First-principles data

crystal; symmetry; system; functional; cell volume per atom [A^3/atom]; measured
fluorite-type LuH2; No. 225; biaxial ε_∥ = -0.5%, (111) plane; DFT-PBE; 10; unstrained LuH2 (Fm-3m): volume 10.62 Å³/atom (diffraction)